Computed values

At the GGA-PBEsol level, the (110) facet of PdSn intermetallic (Pnma, orthorhombic) (9.9 Å thick layer) shows a work function φ of 4.47 eV.
According to MACE-MPA-0+D3(BJ) (machine-learned potential), a N_O center (site 3 of 3) in InNa3O8P2 (C2/m, monoclinic) (1/24 substitution) has a substitutional energy of 4.63 eV.
According to r²SCAN, the (110) facet of TiRhAs (titanium rhodium arsenide) (F-43m, cubic) (4.1 Å thick layer) (remark: doubtful) has a minimum distance between any two atoms of 2.310 Å.
At the optB88-vdW level, a V_Te⁰ center (next to 1 Cd and 3 Mg) in Cd5MgS4Te2 (P3m1, trigonal) (36-atom supercell) shows a calculated occupied-unoccupied gap of 0.000 eV.
According to r²SCAN, triclinic IrTe2 (P-1) has a cell volume per atom of 25.1 Å^3/atom. In experiments on IrTe2 (C2), the volume is 23.77 Å³/atom (100 K, diffraction).
At the rev-vdW-DF2 level, As substituting for Ge (site 1 of 2) in Y8AuGe5 (I-4) (1 in 10) (remark: doubtful: it includes the strain energy of another functional's geometry) shows a substitutional energy of -1.11 eV.
According to r²SCAN, a Pt_Al center (site 1 of 3) in ZrGa2-type Al2Ti (1/24 substitution) has a DOS near EF (about ±0.4 eV) of 0.460 states/eV per atom.
According to BEEF-vdW, a vanadium dopant on an In site in rock-salt indium(II) selenide (Fm-3m, cubic) (12.5% V-doped) (remark: doubtful) has a DOS near EF (about ±0.4 eV) of 0.405 states/eV per atom and a net spin magnetic moment per cell of 2.268 μB.
At the GGA-PBEsol level, a Pd_Ru center in La4RuZn2 intermetallic (C2/m, monoclinic) (1/4 substitution) shows a DOS near EF (about ±0.4 eV) of 0.901 states/eV per atom.
According to DFT-LDA, Sc substituting for Te (site 1 of 3) in alpha-As2Te3 (C2/m) (1 in 18) has a calculated occupied-unoccupied gap of 0.000 eV.
At the r²SCAN level, a Nb_Mo center in WMoSn intermetallic (I4/mmm, tetragonal) (1/10 substitution) shows a DOS near EF (about ±0.4 eV) of 0.371 states/eV per atom.
According to HISS, HfTi4Mo3Si8 (Pmm2) has a DOS near EF (about ±0.4 eV) of 0.339 states/eV per atom.
According to HSE12, La4CuZn intermetallic (P4/mmm, tetragonal) has a DOS near EF (about ±0.2 eV) of 0.620 states/eV per atom.
At the HSE level, an As_P⁰ center (site 2 of 2) in Al6As3GaP4 (Imm2, orthorhombic) (pure-element reservoirs, 28-atom supercell) (remark: doubtful: it includes the strain energy of another functional's geometry) shows a defect formation energy of 0.23 eV.
At the DFT-LDA level, the (110) facet of Ti2CrZn intermetallic (P4/mmm, tetragonal) (10.8 Å thick layer) shows a DOS near EF (about ±0.2 eV) of 1.292 states/eV per atom.
At the HSE level, KNaLiNiO2 (I-4m2) shows a maximum local spin moment of 0.919 μB and a ΔH_mix relative to KNa2NiO2 (I4/mmm) and KLi2NiO2 (I4/mmm) of 35.17 meV per atom.
At the HSE level, a V_Al⁰ center (site 5 of 6) in ScGaAl6N8 (scandium gallium aluminum nitride) (Pm, monoclinic) (32-atom supercell) shows a calculated largest spacing between adjacent energy levels near the Fermi level of 1.910 eV, a calculated occupied-unoccupied gap of 1.140 eV, a net spin magnetic moment per cell of 3 μB and a maximum local spin moment of 0.649 μB.
At the HSE level, the (10-11) facet of FePt3 intermetallic (P63/mmc, hexagonal) (9.7 Å thick layer) shows a magnetization M of 1.24 μB per atom.
According to GGA-PBEsol, a Zn_Ga center (site 1 of 2) in MnRu4FeGa2 intermetallic (P4/mmm, tetragonal) (1/8 substitution) has a substitutional energy of 0.94 eV.
At the HSE06+D3 level, Ca2Cl2OS (C2, monoclinic) (remark: doubtful: the cell and its end members may not have kept one structure) shows a ΔH_mix relative to CaOCl (C2/m) and CaSCl (C2/m) of -54.52 meV per atom.
At the r2SCAN+rVV10 level, a Co_Ta⁰ center in TiTaCo2Al4 intermetallic (Pmm2, orthorhombic) (32-atom supercell) shows a DOS near EF (about ±0.4 eV) of 0.510 states/eV per atom.
At the HSE level, NbFeIrAl (F-43m) (remark: doubtful: the run may have ended in a false, metastable or unconverged electronic or spin state) shows a magnetization M of 0.67 μB per atom.
At the AK13 level, a Cr_V center in CaV2O5 (calcium vanadium oxide) (Pmmn, orthorhombic) (1/8 substitution) (remark: not the ground state) shows a net spin magnetic moment per cell of 9 μB and a maximum local spin moment of 2.080 μB.
At the HSE level, a Rb_i⁰ center in Rb2Mn3S4 (rubidium manganese sulfide) (C2/m, monoclinic) (36-atom supercell) (remark: not the ground state) shows a calculated largest spacing between adjacent energy levels near the Fermi level of 1.742 eV, a net spin magnetic moment per cell of 59 μB and a maximum local spin moment of 4.417 μB.